| Compound | Space group | observed | Theory | Atomic volume [Å³/atom] |
|---|---|---|---|---|
| TiRhCoAl | P4mm | - | PBE | 13.4 |
| GeSiO4 | Pmn21 | - | rigid-ion Morse (force field) | 8.9 |
| In3GaSb3N | Pm | - | PBEsol | 27.2 |
| AlGaN2 (aluminum gallium nitride) | #166 | - | PBE | 9.1 |
| Au | Fm-3m | volume 16.88 Å³/atom (293 K, diffraction) | WC | 17.1 |
| RuS2 (ruthenium sulfide) | #58 | RuS2 (Pa-3): volume 14.72 Å³/atom (diffraction) | PET-OMAD-S (machine-learned potential) | 15.0 |
| Al2Ga4AsP5 | #1 | - | PBEsol | 20.6 |
| W2Nb2Se7Te | #8 | - | LDA | 20.7 |
| TiCuAl4 intermetallic | #129 | - | PBE | 18.3 |
| Bi2InSbS6 | Cm | - | PBE+D3(BJ) | 23.6 |
| Co3Pd intermetallic | #44 | - | PBEsol | 11.6 |
| TeSe5 | #5 | - | rVV10 | 28.2 |
| w-AlN | - | volume 10.43 Å³/atom (diffraction) | PET-OMat-S+D3(BJ) (machine-learned potential) | 10.4 |
| B2NP | #160 | - | GFN1-xTB (tight binding) | 9.0 |
| Cu2Sb-type AlMnGe | #129 | volume 15.15 Å³/atom (diffraction) | PET-OMat-S (machine-learned potential) | 14.9 |
| TiVNbHfO8 | #47 | - | MACE-MPA-0 (machine-learned potential) | 11.7 |
| ilmenite-type MgGeO3 | #148 | volume 9.67 Å³/atom (diffraction) | LDA | 9.5 |
| Ga4Sb2AsP | #111 | - | r2SCAN | 25.0 |
| zinc-blende GaN | - | GaN (P63mc): volume 11.52 Å³/atom (diffraction) | PBEsol | 11.4 |
| BiSbO4 | #65 | BiSbO4 (C2/c): volume 12.86 Å³/atom (293 K, diffraction) | PBE | 14.8 |
| Fe2CaPAs | #107 | - | PBEsol | 14.8 |
| HfTa3 intermetallic | #65 | - | PET-MAD-S 1.6 (machine-learned potential) | 19.0 |
| Ga4Al3InSb8 | P3m1 | - | PBE | 30.9 |
| Mg2SrBa3P3Cl3 | #8 | - | PBEsol | 30.5 |